DFT results

According to optB86b-vdW, rocksalt lithium bromide [Fm-3m] has an incompressibility of 28 GPa. When it is measured, the bulk modulus is 23 GPa (298 K).
According to MS2, chalcopyrite ZnSnP2 [I-42d] has an incompressibility of 73 GPa. Experimentally, it has a bulk modulus of 69.4 GPa (chalcopyrite, 298 K).
At the LAK level, half-Heusler titanium nickel tin shows an incompressibility of 127 GPa. In the lab, it shows a bulk modulus of 124.9 GPa.
At the LAK level, tetragonal titanium beryllide shows an incompressibility of 130 GPa. Experiment gives it a bulk modulus of 136 GPa (ceramic, ultrasonic velocity).
At the r2SCAN+D3 level, potassium iodide (KI) [Fm-3m] shows an incompressibility of 14 GPa. Experiment gives it a bulk modulus of 12.2 GPa (adiabatic).
According to LDA, C15 ZrMo2 [Fd-3m] has an incompressibility of 211 GPa. Measurements on it find a bulk modulus of 200.4 GPa (C15, sample with 5% Mo second phase, 0.7% porosity, ultrasonic velocities).
According to RPBE, EuIrGe3 [I4mm] has an incompressibility of 85 GPa. Experimentally, it has a bulk modulus of 100 GPa (powder, 295 K, synchrotron XRD to 38 GPa in neon).
At the revPBE level, Mg48Si34O85(OH)62 [Pm] shows an incompressibility of 49 GPa.
At the r²SCAN level, lithium azide (LiN3) [C2/m] shows an incompressibility of 38 GPa. In the lab, LiN3 (C2/m) shows a bulk modulus of 19.1 GPa (equation of state).
According to LAK, under hydrostatic pressure, wolframite-type MgWO4 [P2/c] has an incompressibility of 151 GPa. As measured, it has a bulk modulus of 160 GPa (wolframite, powder, high-pressure x-ray diffraction).
According to r2SCANh, manganese bismuth telluride (Bi2MnTe4) [R-3m] has an incompressibility of 23 GPa.
At the r2SCAN+rVV10 level, cubic diamond (carbon) shows an incompressibility of 454 GPa. Measurements on C (Fd-3m) find a bulk modulus of 441.8 GPa (diamond, single crystal, 300.7 K, adiabatic).